Calculated properties

Calculations on TiO2 (titanium dioxide) (Pnma) ([100]–[001] shear strain: +0.75%) with PBEsol yield a lowest optical phonon frequency at Γ (imaginary shown as negative) of 26.28 cm^-1. Calculations on Ga2AlPAs2 (Imm2) ((001) plane strained biaxially by +1%) with PBE (remark: without LO-TO splitting) yield a top zone-centre optical mode of 397 cm^-1. With LDA, we obtain for 8H-ZnS (P63mc) (-1.5% biaxial strain in the (10-10) plane, other dimensions held) an electron effective mass m* of 0.16 m_0. Measurements on unstrained ZnS (hexagonal (C6v)) find an electron mass of 0.28 m_e (single crystal). With r2SCAN, we obtain for CoCu3 (Fm-3m) a magnetic moment of 0.48 μB per atom. Calculations on rock-salt cesium chloride with PBE yield a static k value of 6.5. In experiments on CsCl (Pm-3m), the static permittivity is 7.2 (table mostly at 300 K). With HSE06, we obtain for YAl3In2N6 (P3m1) a computed band gap of 2.28 eV. With PBE+D3(BJ), we obtain for In2Ga2S3Se (P3m1) ((0001) plane strained biaxially by +1.5%, remaining dimensions unchanged) a ΔE vs. the undeformed cell of 3.304 meV/atom and an average in-plane stress (σxx + σyy)/2 (tensile > 0) of 1.518 GPa. With rSCAN, we obtain for YAlO3 (yttrium orthoaluminate) (R32) a computed minimum direct band gap of 4.877 eV. Calculations on La2NiSiO6 (P4/mmm) with HSEsol (remark: not the ground state) yield a maximum local spin moment of 1.653 Bohr magnetons. Calculations on B2 MnPd with r2SCAN yield an atomic volume of 15.0 Å³/atom. In experiments on it, the volume is 15.63 Å³/atom (diffraction). With r2SCAN, we obtain for CoPd (P-6m2) (ε_[0001] = -0.75%, uniaxial) an atomic volume of 13.1 Å³/atom. Calculations on bcc iron with PET-OMat-S (machine-learned potential) yield a polycrystalline longitudinal sound velocity of 5.335 km s⁻¹, a speed of sound (shear waves, polycrystal) of 3.169 km s⁻¹ and a θD^el of 464.4 K. Experimentally, it has a longitudinal speed of sound of 5.85 km/s (plate (bulk) velocity), a transverse speed of sound of 3240 m/s (298 K, Armco iron) and a Debye temperature of 453 K (calorimetric, heat capacity Debye fit). With LDA, we obtain for a sheet of BiAs2SbSe3Te3 a computed band gap of 0.59 eV. Calculations on ZrN (zirconium nitride) (P6_3/mmc) ((11-20) plane strained biaxially by -1%) with PBEsol yield a lowest optical phonon frequency at Γ (imaginary shown as negative) of 186.2 cm^-1. Calculations on GdHgAl (P63/mmc) (on the lattice of GdHgPb) with PBE yield a magnetic moment of 2.50 μB per atom. Calculations on Sr2HfZrN4 (C2/m) (under uniaxial strain of +4.5% in the [100] direction, other dimensions fixed) with vdW-DF-C09 (remark: doubtful: the gap is so narrow that the bands may be crossed or inverted) yield a computed minimum direct band gap of 0.478 eV. With MACE-MPA-0 (machine-learned potential), we obtain for InGa2AlO6 (R3) ([0001]–[11-20] shear strain: +1.12%) a ΔE vs. the undeformed cell of 0.295 meV/atom and a shear stress component of 0.811 GPa. With GFN1-xTB (tight binding), we obtain for anti-CdI2-type dititanium oxide ((0001) plane strained biaxially by -1.5%) a computed band gap of 0.00 eV. With LDA, we obtain for ordered Ga0.75Al0.25N (Cm) ((100) plane strained biaxially by +3%) a hole conductivity effective mass (directional harmonic mean) of 0.467 m_0, a ΔE vs. the undeformed cell of 26.11 meV/atom and an average in-plane stress (σxx + σyy)/2 (tensile > 0) of 12.10 GPa. Calculations on NbWTi2O8 (Cm) ((001) plane strained biaxially by +0.5%) with WC yield a density of states within about 0.4 eV of the Fermi energy of 0.216 states/eV per atom. Calculations on InAlO3 (C2/m) with WC (remark: doubtful: it includes the strain energy of another functional's geometry) yield a ΔHf of -2.30 eV atom⁻¹. Calculations on FeTeS (P2_1/c) (ε_[010] = +2%, uniaxial) with PBE yield an a-axis length of 5.880 angstrom, a b of 6.045 angstrom, a lattice parameter c of 5.948 angstrom, a ρ_calc of 6.796 g cm⁻³, a ⟨dNN⟩ of 2.387 angstrom and a d_min(Te–first shell) of 2.473 angstrom. Calculations on InGaPAs (R3m) ((0001) plane strained biaxially by -1.2%) with GFN1-xTB (tight binding) yield a lowest optical phonon frequency at Γ (imaginary shown as negative) of 33.59 cm^-1. With PBE, we obtain for CaBi2O4 (R3m) an a-axis length of 7.055 angstrom, a lattice parameter c of 17.30 angstrom, a ρ_calc of 6.975 g cm⁻³, a ⟨dNN⟩ of 2.317 angstrom and a minimum pair distance r_min around Bi sites of 2.249 angstrom.